DFT results

## Ni4CoFe4S8 [F-43m]
DFT (PBE) results
shear modulus: 58 GPa
Young's modulus: 150 GPa

## monoclinic Cs₂FeCrS₄ [C2, #5]
DFT (r2SCAN) results
calculated least direct gap: 0.92 eV

## triclinic K₂Sr₂W₃O₁₂ [P1, #1]
DFT (r2SCAN) results
net magnetic moment: 0.00 μB per atom

## monoclinic CsNaFe₂O₄ [P2₁, #4]
DFT (r2SCAN) results
calculated least direct gap: 2.64 eV

## monoclinic KOH [P2₁, #4]
DFT (PBE) results
volume: 14.5 Å³ per atom
measured: KOH (P21/c): volume = 14.04 Å³/atom (diffraction)

## orthorhombic LuNiSn [Pnma, #62]
DFT (r2SCAN) results
bulk modulus: 105 GPa

## CoO2 [Pnnm]
a test of r²SCAN+U's magnetic order (no splitting calculated) results
mean altermagnetic splitting in HSE06: 0.000 eV

## CrSBr [Pmmn]
r²SCAN+rVV10 results
formation energy: -1.07 eV per atom

## cubic EuMg [Pm3̄m, #221]
DFT (r2SCAN) results
shear modulus: 18 GPa
Young's modulus: 43 GPa

## orthorhombic Ba₃Ti₂O₇ [Fmm2, #42]
the RPA on formation and cohesion (on PBEsol's orbitals) results
cohesive energy by the RPA: 5.84 eV per atom

## orthorhombic Na₂In₂GeS₆ [Fdd2, #43]
r²SCAN+rVV10 results
calculated least direct gap: 2.69 eV
measured: Na2In2GeS6 (Cc): band gap = 3.17 eV (powder, 298 K, UV-vis diffuse reflectance)

## monoclinic Cs₂Hg₃Ge₂Te₈ [C2, #5]
r²SCAN+rVV10 results
density: 5.76 g/cm³
cohesive energy: 2.52 eV/atom

## tetragonal Ta₄CoNi [I422, #97]
DFT (r2SCAN) results
net magnetic moment: 0.00 μB per atom

## Cs2AgAu [Fm-3m]
DFT (r2SCAN) results
net magnetic moment: 0.00 μB per atom

## monoclinic Cs₄Fe₃I₅O₂₄ [P2, #3]
r²SCAN+U results
remark: the magnetic order is undecided
net magnetic moment: 0.00 μB per atom

## Na5YO4 [P21212]
DFT (r2SCAN) results
calculated band gap: 2.99 eV

## orthorhombic RbTaS₃ [Cmc2₁, #36]
DFT (r2SCAN) results
formation energy: -1.34 eV per atom

## monoclinic Tl₂HgO₂ [C2/m, #12]
r²SCAN+rVV10 results
density: 10.22 g/cm³
energy above competing phases: 36 meV/atom
cohesive energy: 2.83 eV/atom

## rhombohedral Ti₃W₂C₅ [R3̄m, #166]
DFT (r2SCAN) results
density: 9.39 g/cm³
cohesive energy: 7.49 eV/atom
states at Fermi level: 0.06 per eV per atom

## Ni5Be2Al [P4/mmm]
DFT (r2SCAN) results
shear modulus: 103 GPa
Young's modulus: 263 GPa

## orthorhombic LiOsWO₆ [Pbcn, #60]
r²SCAN+rVV10 results
largest atomic moment: 1.31 μB
magnetisation: 0.37 T

## cubic CoCuBe₄ [F4̄3m, #216]
DFT (r2SCAN) results
net magnetic moment: 0.00 μB per atom

## hexagonal Ca₂YTe₃ [P6₃/mcm, #193]
DFT (PBE) results
formation energy: -1.50 eV per atom

## monoclinic FeOF [P2₁/c, #14]
r²SCAN+U results
volume: 11.1 Å³ per atom